DFT results

Calculations on monoclinic C7H6P2 (P21) with MS0 (remark: doubtful: it includes the strain energy of another functional's geometry) yield a heat of formation of 0.00 eV per atom.

Calculations on PuSb (Pm-3m) with LDA yield a magnetic moment per atom of 2.63 μB per atom. Experiment gives PuSb (Fm-3m) a saturation moment per atom of 0.335 μB (magnetization along the easy [100] axis).